{"formula": "Fe₃Co₄Ge₂", "sg": "P-3m1", "xc": "PET-OMat-S (machine-learned potential)", "c44 [GPa]": 66.06, "Poisson's ratio (Voigt–Reuss–Hill average)": 0.310, "polycrystalline P-wave velocity [km s⁻¹]": 5.566, "aggregate shear-wave velocity VS [km s⁻¹]": 2.920, "θD^el [K]": 428.3}
{"formula": "HgGaI", "sg": "P3m1", "xc": "rev-vdW-DF2", "mass per unit volume [g/cm^3]": 6.697, "mean nearest-neighbour (NN) spacing [Å]": 3.041, "length of lattice vector a [Å]": 4.619, "lattice parameter c [Å]": 5.332, "average distance from the I site to its 3 nearest neighbors [Å]": 3.137}
{"formula": "ScCu₄In", "sg": "F-43m", "xc": "r2SCAN", "polycrystalline P-wave velocity [km s⁻¹]": 5.207, "aggregate shear-wave velocity VS [km s⁻¹]": 2.902, "θD^el [K]": 395.2}
{"formula": "Cu3Ti-type Cu₃Sn", "case": "+1.5% shear strain between [010] and [100]", "xc": "PBEsol", "remark": "without LO-TO splitting", "maximum zone-center phonon frequency (no LO-TO splitting) [1/cm]": 225}
{"formula": "GaAl₃N₃As", "sg": "Cm", "xc": "PET-MAD-S 1.6 (machine-learned potential)", "lowest optical-branch frequency at the BZ center (negative for an imaginary mode) [1/cm]": 126.8}
{"formula": "TiNbMoZn", "sg": "P4mm", "xc": "r2SCAN", "average DOS within approximately ±0.2 eV of the Fermi level [states/eV per atom]": 0.821, "average Fermi velocity [10⁵ m/s]": 2.907}
{"formula": "VAl", "sg": "P2₁/m", "case": "on the lattice of NbAl", "xc": "SCAN+rVV10", "average DOS within approximately ±0.2 eV of the Fermi level [states/eV per atom]": 0.662, "average Fermi velocity [10⁵ m/s]": 2.741}
{"formula": "TaMo₂Ga", "sg": "P4/mmm", "xc": "RPA@r²SCAN", "E_form [eV per atom]": -0.09}
{"formula": "V2Co", "sg": "I4/mcm", "xc": "r2SCAN", "remark": "without LO-TO splitting", "maximum zone-center phonon frequency (no LO-TO splitting) [1/cm]": 380}
{"formula": "Ti₃TeO₅", "sg": "P31m", "xc": "rVV10", "E_form [eV per atom]": -2.63}
{"formula": "Cs₂K₂ZnP₂", "sg": "R-3m", "case": "+1.5% biaxial strain in the (11-20) plane", "xc": "vdW-DF3-opt1", "theoretical minimum direct energy gap [eV]": 1.006}
{"formula": "NbVB₂", "sg": "Amm2", "xc": "HSE06", "atomic volume [Å³ per atom]": 10.1}
{"formula": "TaW", "sg": "Cmmm", "xc": "r2SCAN", "length of lattice vector a [Å]": 3.227, "b [Å]": 4.614, "lattice parameter c [Å]": 4.508, "mass per unit volume [g/cm^3]": 18.05, "mean nearest-neighbour (NN) spacing [Å]": 2.772}
{"formula": "ZnTlAlSe₃Te", "sg": "P1", "case": "-0.5% biaxial strain in the (001) plane", "xc": "r2SCAN", "atomic volume [Å³ per atom]": 27.8}
{"formula": "Pb₃MgS₂Se₂", "sg": "R-3m", "xc": "MACE-MPA-0 (machine-learned potential)", "atomic volume [Å³ per atom]": 26.2}
{"formula": "CuInTe2", "sg": "R3m", "xc": "rev-vdW-DF2", "average DOS within approximately ±0.2 eV of the Fermi level [states/eV per atom]": 0.149}
{"formula": "Mg2Zn3S2Se3", "sg": "R3m", "xc": "PET-OMat-S (machine-learned potential)", "lowest optical-branch frequency at the BZ center (negative for an imaginary mode) [1/cm]": 34.02}
{"formula": "Sr₂H₃Br", "sg": "P-3m1", "xc": "AFQMC", "atomisation energy per atom [eV per atom]": 3.080}
{"formula": "ordered AuBr₀.₅I₀.₅", "sg": "P-42₁m", "case": "-0.5% uniaxial strain along [110]", "xc": "r²SCAN+D3(BJ)", "E_strained − E_unstrained [meV/atom]": 0.044, "uniaxial stress (tension positive) [GPa]": -0.097}
{"formula": "NdInO", "sg": "P4/nmm", "xc": "PBEsol", "theoretical band-gap energy [eV]": 0.00}
{"formula": "Mg2Zn3S4Se", "sg": "I-4m2", "xc": "PBEsol", "conduction-band effective mass [m_0]": 0.19}
{"formula": "K3RbF4", "sg": "Cmmm", "xc": "r2SCAN", "remark": "doubtful", "hole effective mass mh* harmonically averaged over directions [m_0]": 3.223}
{"formula": "wurtzite ZnSe", "sg": "P63mc", "xc": "r2SCAN", "atomic volume [Å³ per atom]": 22.8, "experiment": "volume 22.39 Å³/atom (diffraction)"}
{"formula": "Zr₂SnPtSe₈", "sg": "P3m1", "xc": "BEEF-vdW", "atomic volume [Å³ per atom]": 27.5}